| compound | symmetry | case | theory | remark | result | expt. |
|---|---|---|---|---|---|---|
| Pd₂Zn | Pnma | neutral Zn on the Pd site (site 1 of 2), supercell of 24 atoms | PBE | - | density of states within about 0.4 eV of the Fermi level 0.354 states/eV per atom | - |
| Ru₂Al₃ | I4/mmm | - | r2SCAN | - | lattice constant a 3.078 Å; lattice constant c 14.26 Å | - |
| ordered Zr₀.₄Ti₀.₆N | C2/m | - | SevenNet-l3i5 (machine-learned potential) | - | bulk modulus 264 GPa | - |
| La₂Ni₂Ga₃Al | Cmmm | (100)-oriented surface, film thickness 10.6 Å | PW91 | - | work function 3.53 eV | - |
| ZrGa2-type TiAl₂ | - | - | MACE-MPA-0 (machine-learned potential) | - | volume 15.8 Å³ per atom | volume 16.09 Å³/atom (diffraction) |
| PbSnS₂ | Amm2 | (010)-oriented surface, film thickness 10.2 Å | GLLB-SC | - | calculated band gap 1.83 eV | bulk PbSnS2 (Pnma): optical gap 1.05 eV |
| ordered Sc₀.₆In₀.₄N | C2/m | - | MACE-MPA-0+D3(BJ) (machine-learned potential) | - | bulk modulus 190 GPa | - |
| cubic GaP | - | (110)-oriented surface, film thickness 15.4 Å | RPBE | - | electron affinity 4.00 eV | electron affinity 3.45 eV (single crystal, (110) face, cleaved surface, approximate preliminary value, photoemission) |
| SnSi₂Ge₃ | P3m1 | neutral Si on the Ge site (next to 3 Si and 1 Sn), supercell of 24 atoms | LDA+SOC | - | density of states within about 0.4 eV of the Fermi level 0.103 states/eV per atom | - |
| Hf₂Te₂H₃F | Fmmm | - | PBEsol | doubtful: the cell and its end members may not have kept one structure | energy of mixing from HfTeF2 and HfTeH2 in the P4/mmm structure 16.35 meV/atom | - |
| SnGeSi₁₀ | Cm | - | GFN1-xTB (tight binding) | - | calculated band gap 0.36 eV | - |
| Hf2Ge | I4/mcm | neutral Ge vacancy, 24-atom cell, Ge-rich | PBEsol | doubtful: it includes the strain energy of another functional's geometry | defect formation energy 3.62 eV | - |
| KYF2I2 | R3m | sheet, 1 layer | LDA | - | cleavage energy 0.63 J/m² | - |
| ordered ZrSe₁.₅S₀.₅ | Cm | freestanding sheet, 1L | optB86b-vdW | - | ionization potential 5.79 eV | - |
| Li₂CdMn₃O₈ | R3̄m | - | LDA+U | - | largest spin moment on one atom 3.124 μB | - |
| baddeleyite-type HfO₂ | - | (001)-oriented surface, film thickness 5.2 Å | LDA | - | ionization potential 7.48 eV | - |
| HfTiO4 | P21/m | (010) surface, 3.8 Å film | r2SCAN | - | electron affinity 3.33 eV | - |
| ordered Ga₀.₆Al₀.₄N | Cm | Al-site Cd (site 1 of 2), 1 in every 6 substituted | PBEsol | - | lattice constant a 10.53 Å; lattice constant b 3.178 Å; lattice constant c 7.775 Å; mean distance from the doped site to its 4 nearest neighbours 2.172 Å; change in volume per atom 2.905 % | - |
| zinc-blende ZnSe | F-43m | (110) surface, 12.0 Å film | r2SCAN | - | electron affinity 3.64 eV | electron affinity 4.12 eV ((110) face, photoemission ionisation energy minus band gap) |
| AgSrN | P42/mmc | - | HSE06 | - | calculated widest gap near the Fermi level 1.004 eV; calculated gap between filled and empty levels 1.004 eV | - |
| WGeSi | Amm2 | Ge-site Bi (next to 5 Ge and 5 W), 1 in every 8 substituted | PBEsol | - | density of states within about 0.4 eV of the Fermi level 0.241 states/eV per atom | - |
| LaY2LuO6 | P3m1 | Sn substituting for Lu, 1 in 4 | r2SCAN | doubtful | calculated widest gap near the Fermi level 1.623 eV | - |
| Tl₂Ti₂AsPSe₁₀ | Cm | freestanding sheet, 1L | r2SCAN+rVV10 | - | ionization potential 5.94 eV | - |
| Ga2PAs | Pmn21 | (100) surface, 7.9 Å film | r2SCAN | - | ionization potential 5.43 eV | - |
| MnFeNi | P3m1 | (112̄0)-oriented surface, film thickness 6.1 Å | PBEsol | doubtful | density of states within about 0.2 eV of the Fermi level 1.629 states/eV per atom | - |
| B2 LiHg | - | - | r2SCAN | - | lattice constant a 3.285 Å | a = 3.294 Å (CsCl type (B2), at 50.9 at.% Li) |
| ordered GaTe₀.₅Se₀.₅ | P3m1 | freestanding sheet, number of layers: 4 | PBE+D3 | - | calculated smallest direct gap 0.685 eV | GaTe0.5Se0.5 (alloy, monoclinic, C2/m): band gap 1.8 eV (nanostructure, photoluminescence) |
| IrPdGe | P4/nmm | - | r2SCAN | - | density of states within about 0.4 eV of the Fermi level 0.643 states/eV per atom | - |
| ordered Hf₀.₅Zr₀.₅H₂ | C2/m | (010)-oriented surface, film thickness 5.3 Å | r2SCAN | - | density of states within about 0.2 eV of the Fermi level 0.311 states/eV per atom | - |
| In3PAsSb | Cm | (010) surface, 8.7 Å film | LDA | doubtful: it includes the strain energy of another functional's geometry | surface energy 0.59 J/m² | - |
| Pb₂ZrTiO₆ | P4mm | - | r2SCAN0 | - | calculated widest gap near the Fermi level 4.097 eV; calculated gap between filled and empty levels 4.097 eV | - |
| rutile (TiO₂) | - | (001)-oriented surface, film thickness 11.7 Å | r2SCAN | - | calculated band gap 2.71 eV | bulk TiO2 (rutile, P42/mnm): band gap 3.0 eV |